[HSE] SrMgSn2O6 in R3: cell volume per atom = 14.8 Å³ per atom
[GGA-PBEsol] VBiBa2O6 in Cmc21: cell volume per atom = 18.3 Å³ per atom
[r²SCAN+rVV10] TlPbSF in R3m: cell volume per atom = 23.5 Å³ per atom
[r²SCAN+rVV10] YSbSe in P4/nmm: cell volume per atom = 25.1 Å³ per atom
[r²SCAN+rVV10] AgSc(SO4)2 in C2/m: cell volume per atom = 13.1 Å³ per atom
[GGA-PBEsol] BeOs3Y2 in R-3m: cell volume per atom = 16.7 Å³ per atom
[r²SCAN+D4] Hg2SeBr2 in I-4m2: cell volume per atom = 32.0 Å³ per atom
[r²SCAN] Ba3GeTeS4 in R3m: cell volume per atom = 32.2 Å³ per atom
[r²SCAN] Ga4Yb in C2/m: cell volume per atom = 19.3 Å³ per atom [measured: volume = 19.96 Å³/atom (293 K, diffraction)]
[r²SCAN] CaI2·H2O in Imm2: cell volume per atom = 23.9 Å³ per atom
[r²SCAN] LiCdAsS3 in Cc: cell volume per atom = 21.9 Å³ per atom
[GGA-PBE] LuBN2 in R-3m: cell volume per atom = 13.5 Å³ per atom
[r²SCAN] Tm2O2S in P-3m1: cell volume per atom = 15.5 Å³ per atom [measured: volume = 15.90 Å³/atom (diffraction)]
[r²SCAN] CoFeScSi2 in I-4m2: cell volume per atom = 13.6 Å³ per atom
[r²SCAN] CuSr2Tl2O6 in I4/mmm: cell volume per atom = 14.5 Å³ per atom
[r²SCAN] InCdLa6 in Fm-3m: cell volume per atom = 32.6 Å³ per atom
[r²SCAN+rVV10] α-ThSi2-type LaGe2 in I41/amd: cell volume per atom = 23.8 Å³ per atom
[r²SCAN+rVV10] K3Li2Th3P4 in R-3m: cell volume per atom = 31.3 Å³ per atom
[r²SCAN] SnAg2Na2 in R-3m: cell volume per atom = 21.2 Å³ per atom
[r²SCAN+rVV10] HgBiAgI6 in R3: cell volume per atom = 37.1 Å³ per atom
[HSE] P2O3 in Fdd2: cell volume per atom = 18.6 Å³ per atom [measured: P2O3 (P21/m): volume = 16.60 Å³/atom (diffraction)]
[HSE06+D3] BiOBr in Cmcm: cell volume per atom = 21.8 Å³ per atom [measured: BiOBr (P4/nmm): volume = 20.64 Å³/atom (diffraction)]
[r²SCAN] ZrBeN2 in P63/mmc: cell volume per atom = 12.6 Å³ per atom
[r²SCAN+rVV10] Pt5Pr4Ba in Cmcm: cell volume per atom = 25.1 Å³ per atom